L10 TiAl | MEAM (force field) | volume: 16.5 Å³ per atom
YScN2 (P3m1), lattice parameters set to YAlN2 values | HSE06 | calculated E_g^dir: 4.110 eV
HfMoC (R3m) | PBEsol | density: 11.41 g/cm^3 | mean NN distance: 2.150 Å | cell parameter a: 3.143 Å | c-axis lattice parameter: 14.62 Å | mean distance d_avg of the 3 nearest atoms from the Mo site: 2.100 Å
YAuGe (P63mc) | SevenNet-0 (machine-learned potential) | volume: 21.4 Å³ per atom; vs experimental value: volume = 20.52 Å³/atom (diffraction)
RhAg (P3m1) | r2SCAN | average DOS within approximately ±0.2 eV of the Fermi level: 1.030 states/eV per atom | average Fermi velocity: 3.522 10⁵ m/s | ħω_p (directional average): 5.697 eV | unscreened plasma energy in the basal plane: 6.167 eV | Drude plasma energy ħω_p along the c axis: 4.616 eV | bulk resistivity × MFP, directional mean: 8.543 10⁻¹⁶ Ω m²
L11 PtCu (R-3m), +3% biaxial strain in the (0001) plane, other dimensions held | r2SCAN | ρ_0 × λ (∥ c): 18.63 10⁻¹⁶ Ω m² | total energy per atom referenced to zero strain: 34.90 meV/atom | average in-plane normal stress (+ tensile, − compressive): 12.65 GPa
alpha-GeTe (R3m), -2% biaxial strain in the (0001) plane | r2SCAN | direction-averaged hole mass m_h (harmonic mean): 0.173 m₀ | total energy per atom referenced to zero strain: 6.656 meV/atom | average in-plane normal stress (+ tensile, − compressive): -1.895 GPa; vs experimental value: GeTe (R3m): hole mass = 0.3 m_e (2e+20 carriers per cm³, density-of-states)
NaCl-type CsF | PBE | Hill shear modulus: 9.53 GPa | aggregate Young's modulus Y (VRH): 24.83 GPa | elastic stiffness constant C11: 37.54 GPa | elastic stiffness constant C12: 12.63 GPa | elastic stiffness constant C44: 7.96 GPa; vs experimental value: shear modulus = 9.61 GPa (NaCl structure, polycrystal, 298 K, Voigt-Reuss-Hill average of single-crystal constants, from single-crystal elastic constants), Young's modulus = 25.41 GPa (NaCl structure, polycrystal, 298 K, Voigt-Reuss-Hill average of single-crystal constants, from single-crystal elastic constants), C11 = 50.8 GPa (300 K), C12 = 13.8 GPa (NaCl structure), C44 = 7.58 GPa (rocksalt)
Al2PAs (P-4m2), +1% biaxial strain in the (001) plane | PBEsol | K_0: 76 GPa
Mo2TaWN2 (P4mm) | revPBE | ΔH_f: -0.34 eV per atom
rutile IrO2, under 3 GPa | r2SCAN | volume: 10.5 Å³ per atom; vs experimental value: IrO2 (P42/mnm) at ambient pressure: volume = 10.68 Å³/atom (diffraction)
rutile MgF2 (P42/mnm), -2% uniaxial strain along [001] | PBE+D3(BJ) | direction-averaged hole mass m_h (harmonic mean): 2.981 m₀ | total energy per atom referenced to zero strain: 2.587 meV/atom | σ_uniaxial (tensile > 0): -3.439 GPa
AlScIn2N4 (R3m) | PBEsol | lowest ω_opt(Γ) (< 0 if imaginary): 104.0 cm^-1 | mean high-frequency relative permittivity: 8.664 | isotropic average of the lattice thermal conductivity tensor at 300 K: 6.491 W/(m·K) | κ_lat ⊥ c at 300 K: 7.270 W/(m·K) | average lattice thermal conductivity of the isotopically pure crystal at 300 K: 6.495 W/(m·K) | isotropically averaged refractive index n(λ → ∞): 2.943
NaLiN2O6 (R-3) | PBEsol | speed of sound (shear waves, polycrystal): 2.894 km s⁻¹ | Θ_D (elastic): 433.6 K
rhombohedral AlF3, +3% biaxial strain parallel to (0001) | PET-OMat-S (machine-learned potential) (remark: doubtful) | total energy per atom referenced to zero strain: 2.437 meV/atom | average in-plane normal stress (+ tensile, − compressive): 1.921 GPa
CuAl2 (P-3m1) | LDA (remark: doubtful) | average Fermi velocity: 10.67 10⁵ m/s